Simulation summary

Formula; Space group; System; Functional; Remark; Result; lab value
InTeS2; R-3m; (10-10) surface, 6.5 Å film; optB86b-vdW; doubtful: it includes the strain energy of another functional's geometry; surface energy σ 0.50 J/m²; -
La3Zn2Ga; Cmmm; (100) surface, 7.8 Å film; HSE06; doubtful: it includes the strain energy of another functional's geometry; surface energy σ 0.83 J/m²; -
InGa2Te3; C2/m; isolated sheet, 1 layer; HSE06+D3; -; EA 3.38 eV; -
Cd5SSe2Te2; Cm; (010) surface, 6.6 Å film; HISS; -; ionisation energy 6.25 eV; -
ordered Hg0.5Zn0.5O; I-42d; In_Hg defect, 1 in 8; PBEsol; -; calculated electronic gap between occupied and empty levels 0.000 eV; -
NiVO4; C2/m; (001) surface, 12.0 Å film; HSE06; doubtful; EA 6.78 eV; -
InSnSb; P3m1; Zn_In defect, 1 in 9; r2SCAN; doubtful; ΔE_sub 0.45 eV; -
TaNbZn6; P4/mmm; -; PBEsol+DMFT; -; "long-time d-shell moment in the paramagnet (maximum over sites) 0.137 μB; maximum instantaneous local moment of a d shell 1.768 μB; quasiparticle mass enhancement 1.064"; -
Y3NiIn2Ga3; P31m; Al_Ga defect, 1 in 9; PBEsol; -; D(E) averaged from about 0.4 eV below to about 0.4 eV above E_F 0.402 states/eV per atom; -
Mg2La2Sb2N; I4/mmm; -; r2SCAN; -; calculated bandgap 0.00 eV; -
Ge2TeSe; P4/mmm; -; r2SCAN+rVV10; -; bulk modulus 59 GPa; Ge2TeSe (alloy, R3m): bulk modulus = 43 GPa (synchrotron powder XRD in a diamond anvil cell)
AgAu3Sn2S4Te2; P1; -; PBEsol; -; hole effective mass (harmonic mean over directions) 1.004 m₀; -
Ca2Cu2Ga; C2/c; (010) surface, 11.1 Å film; PBEsol; -; surface energy σ 0.95 J/m²; -
Mg2RuSn; P6_3/mmc; Mg_Ru^× defect, 32-atom cell; LDA; doubtful: the average over energy may be far from the value at the Fermi level itself, and can even change the other way; D(E) averaged from about 0.4 eV below to about 0.4 eV above E_F 0.534 states/eV per atom; -
Li4S3OH4; Pm; -; HSE06; doubtful: the cell and its end members may not have kept one structure; mixing energy relative to LiOH and LiSH in the Ama2 structure 24.15 meV atom⁻¹; -
Ca3MgAg2; P4/mmm; -; PET-MAD-S 1.6 (machine-learned potential); -; lowest Γ-point phonon frequency excluding acoustic modes (imaginary reported as negative) 61.45 cm^-1; -
Mg2La3In4; C2/m; (110) surface, 9.0 Å film; r2SCAN; -; electron work function 3.17 eV; -
BeHgS2; R3m; (11-20) surface, 9.3 Å film; MS-PBEl; -; EA 3.92 eV; -
Ti2Mo2S7Te; P3m1; Vac_S^× defect (site 4 of 7), 36-atom cell, from the pure elements; HSE06+D3(BJ); doubtful: it includes the strain energy of another functional's geometry; E_form 4.07 eV; -
CoCl3; C2/m; sheet, 3 layers; r2SCAN+rVV10; doubtful; hole effective mass (harmonic mean over directions) 2.828 m₀; -
In2PSb; Pm; neutral P vacancy (site 1 of 3), 24-atom cell; HSE06; doubtful; "total spin moment m_s of the cell 0.000 μB; largest on-site spin moment 0.000 μB"; -
Ti3Ir2CuGaAl2; Amm2; -; r2SCAN; -; D(E) averaged from about 0.2 eV below to about 0.2 eV above E_F 0.414 states/eV per atom; -
Ti7Fe6; R-3m; -; SevenNet-0 (machine-learned potential); -; "G_H 32.52 GPa; E_VRH 89.54 GPa; elastic modulus C11 164.9 GPa; elastic modulus C12 76.28 GPa; elastic modulus C13 102.7 GPa; elastic modulus C33 221.5 GPa"; -
HgBr2 (mercury(II) bromide); P-3m1; Cu_i^× defect, 27-atom cell, Br-rich; rev-vdW-DF2; -; E_form 0.83 eV; -
V2Mo3Cr4; P-3m1; (10-10) surface, 3.6 Å film; HSEsol; doubtful: it includes the strain energy of another functional's geometry; surface energy σ 3.51 J/m²; -
Ca5MgGa2; Fmmm; -; PBEsol; -; D(E) averaged from about 0.4 eV below to about 0.4 eV above E_F 0.897 states/eV per atom; -
Na2Tl3Br5; C2/m; (110) surface, 8.4 Å film; HSE03; -; calculated bandgap 3.73 eV; -
US2O9; P-1; N_O defect (site 2 of 9), 5.56% N; TASK; -; "total spin moment m_s of the cell 0.980 μB; largest on-site spin moment 0.567 μB"; -
Ir6Zn5Ge; Cmmm; (010) surface, 6.4 Å film; HSEsol; -; electron work function 5.04 eV; -
K4LiCuAsSb; Cm; -; PBEsol; doubtful; hole effective mass (harmonic mean over directions) 1.648 m₀; -
HfZrVTe6; R3; -; r2SCAN+D3(BJ)-ATM; -; calculated bandgap 0.00 eV; -
Nb2W2S3Se5; Pm; P_Se defect (site 1 of 5), 1 in 10; r2SCAN+D3(BJ); -; D(E) averaged from about 0.4 eV below to about 0.4 eV above E_F 0.419 states/eV per atom; -